Computed values

BP in F$\bar{4}$3m, No. 216, using the BAs cell parameters | PBE+D3 | computed minimum direct band gap: 3.209 eV; vs experiment: BP (F-43m): smallest direct gap 4.25 eV (film, photo- and electroreflectance)
Ba$_2$HfZrO$_6$ in Fm$\bar{3}$m, No. 225, biaxially strained by -1% in the (001) plane | SevenNet-l3i5 (machine-learned potential) | strain energy: 3.255 meV/atom | mean biaxial stress (tension positive): -3.524 GPa
Al$_4$P$_2$BiSb in Pmm2, No. 25, +2.4% strain applied along the [010] axis | PBEsol | first-shell Bi bond distance (max.): 2.688 Å | mean transverse normal strain: -0.636 %
CoSb2O4 in P42/mbc | PBE+U | V/N: 16 Å3/atom